Calculated properties

[PET-OMat-S (machine-learned potential)] AgScF4 [P4/mmm, #123], at 8 GPa: mean atomic volume = 15.7 Å3/atom
[DFT (r2SCAN)] indium sesquioxide [C2/m, #12]: mean atomic volume = 12.2 Å3/atom; vs measured: In2O3 (R-3c): volume = 12.61 Å³/atom (diffraction)
[r2SCAN+D3(BJ)] H2CdO2 [P-3m1], +1% biaxial strain in the (0001) plane: mean atomic volume = 9.9 Å3/atom; vs measured: unstrained H2CdO2 (Cm): volume = 9.85 Å³/atom (diffraction)
[DFT (PBE)] PbCaFeTaO6 [F-43m, #216], at 6 GPa (remark: doubtful): mean atomic volume = 11.6 Å3/atom
[PET-MAD-S 1.6 (machine-learned potential)] Ga2PAs [P3m1], +3% biaxial strain in the (0001) plane: mean atomic volume = 22.5 Å3/atom
[SevenNet-l3i5 (machine-learned potential)] Hf3Ti2N5 [Immm]: mean atomic volume = 11.0 Å3/atom
[PET-MAD-S 1.6 (machine-learned potential)] CdHgTe2 [P3m1], P3m1 order with 12% unlike pairs: mean atomic volume = 35.4 Å3/atom
[DFT (PBE)] CoNiSb6 [C2/m, #12], -2% biaxial strain in the (001) plane: mean atomic volume = 23.6 Å3/atom
[DFT (PBEsol)] Ti7CoSi8 [Pm]: mean atomic volume = 14.1 Å3/atom
[DFT (PBE)] PbSi5N8 [R-3m], -1.5% biaxial strain in the (0001) plane: mean atomic volume = 9.4 Å3/atom
[DFT (PBEsol)] cubic perovskite caesium cadmium fluoride [Pm-3m, #221]: mean atomic volume = 17.7 Å3/atom
[PET-OMat-S (machine-learned potential)] AuInSSe [R3m]: mean atomic volume = 21.4 Å3/atom
[SCAN] HfTaNb2N4 [P2/m, #10], at 10 GPa: mean atomic volume = 10.5 Å3/atom
[DFT (PBEsol)] GeSiN2O [Cm, #8], +0.5% uniaxial strain along [100]: mean atomic volume = 13.0 Å3/atom
[DFT (PBEsol)] ordered Hf0.5Ti0.5O2 [Pc, #7], -0.75% uniaxial strain along [001]: mean atomic volume = 10.5 Å3/atom
[r2SCAN+D4] zinc blende gallium(III) arsenide [F-43m, #216]: mean atomic volume = 22.5 Å3/atom; vs measured: volume = 22.59 Å³/atom (diffraction)
[DFT (r2SCAN)] ordered In0.8Al0.2As [R3m, #160]: mean atomic volume = 27.3 Å3/atom
[DFT (PBEsol)] Nb3Al5 [Pmmm, #47], +1.5% biaxial strain in the (001) plane: mean atomic volume = 16.3 Å3/atom
[SevenNet-l3i5 (machine-learned potential)] W3Ti4MoSi8 [Pm, #6], +1.6% biaxial strain in the (010) plane: mean atomic volume = 14.7 Å3/atom
[PET-OMat-S (machine-learned potential)] HfTiN2 [P4/mmm]: mean atomic volume = 10.8 Å3/atom
[r2SCAN+rVV10] B2NSb [P-6m2]: mean atomic volume = 15.9 Å3/atom
[MACE-MPA-0 (machine-learned potential)] Y2Ti2O3S3 [P-4m2, #115], at 5 GPa: mean atomic volume = 16.5 Å3/atom
[PET-OMat-S (machine-learned potential)] lead metaantimonate [P-31m, #162], +0.8% biaxial strain in the (10-10) plane: mean atomic volume = 15.4 Å3/atom; vs measured: unstrained PbSb2O6 (P-31m): volume = 14.49 Å³/atom (diffraction)
[WC] Ga3AlP3Sb [P3m1]: mean atomic volume = 22.2 Å3/atom